| compound | space group | system | experimental value | theory | remark | E_vac − E_CBM [eV] |
|---|---|---|---|---|---|---|
| lead iodide (PbI2) | P42/mnm, tetragonal | (0 0 1) facet, 4.7 Å film | - | LDA | - | 3.8 |
| PbSb2O6-type O6Sb2Sr (10-11) surface | P-31m, trigonal | 10.5 Å film | - | PBEsol | - | 4.7 |
| Bi3SbTe6 | - | Se substitutional on Te (site 3 of 6) in a sheet, 1 in 12 | - | PBE | - | 4.5 |
| Al2CTe | R3m | (11-20) surface, 5.5 Å film | - | HSE06@PBE | - | 3.9 |
| strontium hydride (SrH2) | - | film with its surfaces parallel to the (001) planes, about 14 Å thick, with Br for the outermost H | - | PBEsol | - | 2.8 |
| alpha-CuInSe2 (1 1 0) surface | - | 6.2 Å film | CuInSe2 (I-42d): electron affinity = 4.6 eV | r2SCAN | - | 4.3 |
| ordered Mg0.5Zn0.5O (0 0 1) surface | I41/amd, tetragonal | 8.5 Å film | - | PBE0@PBE | - | 2.4 |
| niobium vanadium oxide (NbVO5) | Cm, monoclinic | (0 1 0) facet, 9.3 Å film | - | LAK | - | 4.9 |
| zincblende ClCu (1 1 0) surface | F-43m, cubic | 7.7 Å film | - | PBE | - | 3.6 |
| GeSi5 | Imm2 | (010) surface, 11.6 Å film, hydrogen-capped | - | PBE | - | 3.6 |
| SnGeO4 | Cmmm | (010) surface, 13.3 Å film | - | HSE06@PBE | - | 6.6 |
| Al2In4Te3Se3 | - | sheet | - | r2SCAN | doubtful | 3.8 |
| CdSSeZn (11-20) surface | P3m1, trigonal | 4.1 Å film | - | PBE | - | 3.6 |
| MgAl2N2 | R-3m | (11-20) surface, 7.6 Å film | - | LDA | - | 3.5 |
| In2GaSb3 | I-4m2 | (100) surface, 4.6 Å film | - | PBE | - | 4.0 |
| Ga2In2Se3Te | Pm, monoclinic | 2D form, 2 layers | - | r²SCAN+rVV10 | doubtful | 4.1 |
| sodium indium selenide (NaInSe2) | R-3m, rhombohedral | (11-20) facet, 6.0 Å film | - | PBEsol | - | 3.7 |
| BiLaOS2 | P4/nmm, tetragonal | 2D form, 1 layer | - | HSE06@PBE | - | 4.1 |
| YScN2 | C2/m | (010) surface, 5.0 Å film | - | PBE | - | 2.8 |
| monoclinic AlNbO4 | C2/m | (100) surface, 5.8 Å film | - | revPBE | - | 3.8 |
| ordered Sn0.5Ge0.5Se | Pmc21, orthorhombic | 2D form, 2 layers | - | HSE06@PBE | doubtful | 3.8 |
| molybdenum oxide (MoO3) | - | P substitutional on O (site 1 of 3) in a sheet, 4.17% P | - | PBEsol | doubtful | 6.9 |
| alpha-GeSe | Pnma | sheet, 3 layers | GeSe (Pnma): electron affinity = 4.27 eV (ionisation energy less the band gap) | r2SCAN | - | 3.6 |
| BeGeAs2 | R3m | (11-20) surface, 7.6 Å film | - | rev-vdW-DF2 | - | 4.9 |